Computed values

formula  symmetry  case  lab value  functional  remark  result
monoclinic TiW3  P2/m  -0.75% uniaxial strain along [001]  -  PET-MAD-S 1.6 (machine-learned potential)  -  atomic volume 16 Å³ per atom
Ge3Si3N8  R-3m  -  -  DFT (PBE)  -  a-axis length 5.691 angstrom; lattice parameter c 14.02 angstrom; D_calc 5.247 g/cc; mean nearest-neighbour (NN) spacing 1.907 angstrom; distance from germanium to the closest atom in its first coordination shell 1.894 angstrom; longest Ge bond length in the first coordination shell 1.981 angstrom
orthorhombic CoCuGeSi  Pmc21  -  -  DFT (PBEsol)  -  longest Ge bond length in the first coordination shell 2.725 angstrom
zinc-blende ZnS  F-43m  -  highest zone-centre phonon = 278 cm⁻¹ (at 16 K, by Raman scattering)  DFT (r2SCAN)  without LO-TO splitting  highest-frequency Γ mode without LO–TO splitting 276 1/cm